Within HSE06+D3(BJ), ordered Mg2SeI1.5Br0.5 (Cm) is found to have a theoretical Eg^dir of 3.423 eV and a hole effective mass (harmonic mean over directions) of 0.532 mₑ. Cs2BiSbO4 (C2) was studied in RS-DDH, where its theoretical Eg^dir equals 4.244 eV. Within hybrid DFT (HSE06), zinc telluride (ZnTe) (P6_422) (external pressure of 6 GPa) is found to have a theoretical Eg^dir of 1.843 eV and a hole effective mass (harmonic mean over directions) of 0.307 mₑ. When ZnTe (F-43m) at ambient pressure is measured, the band gap is 2.26 eV. When ZnTe (zincblende, F-43m) at ambient pressure is measured, the hole mass is 0.6 m_e. Within r2SCAN+D3(BJ), TlGaSSe (P6_3mc) (uniaxial [11-20] strain of +1.2%) is found to have a theoretical Eg^dir of 0.390 eV. Within HLE16, NiAs-type beryllium selenide (external pressure of 4 GPa) is found to have a theoretical Eg^dir of 3.011 eV. Experiment gives BeSe (zincblende, F-43m) at ambient pressure a smallest direct gap of 5.5 eV (direct gap at zone centre). Ag4TeO4S (P2_13) (external pressure of 5 GPa) was studied in hybrid DFT (HSE06), where its theoretical Eg^dir equals 2.106 eV. Within HSE06@PBE, LiHSe (Pmc21) (on the lattice of LiHS) is found to have a theoretical Eg^dir of 3.369 eV. Within rVV10, carbon ditelluride (CTe2) (Cmce) is found to have a theoretical Eg^dir of 0.552 eV. Cd6OTe5 (P3m1) was studied in DFT (r2SCAN), where its theoretical Eg^dir equals 0.443 eV. C10H6Cl2N2S2 (P-1) (at 4 GPa) was studied in GW (G0W0@r2SCAN), where its theoretical Eg^dir equals 3.861 eV. Within hybrid DFT (HSE06), CsInTlBi (R3m) (on the lattice of CsLiTlBi) is found to have a theoretical Eg^dir of 0.386 eV. Within HSE06+D3(BJ), GeCl2F3I (Cmce) (external pressure of 0.5 GPa) is found to have a theoretical Eg^dir of 3.446 eV and a hole effective mass (harmonic mean over directions) of 1.292 mₑ. alpha-BaCu2Se2 ((001)-plane biaxial strain: +1.2%) was studied in GW (G0W0@HSE06), where its theoretical Eg^dir equals 1.609 eV. Measurements on BaCu2Se2 (Pnma) find an optical gap of 1.8 eV (roughly, at room temperature, by optical transmission and diffuse reflectance, on a polycrystal). Within hybrid DFT (HSE06), Hg2SnSiP4 (I-4) is found to have a theoretical Eg^dir of 1.245 eV and a hole effective mass (harmonic mean over directions) of 0.232 mₑ. GaAlSTeSe (P1) ((100)-plane biaxial strain: -1%) was studied in B3PW91, where its theoretical Eg^dir equals 3.203 eV and its median optical transition energy equals 6.438 eV. ordered Sn0.125Ge0.125Si0.75 (I-4) ((100)-plane biaxial strain: -1.2%) was studied in CAM-B3LYP, where its theoretical Eg^dir equals 3.557 eV.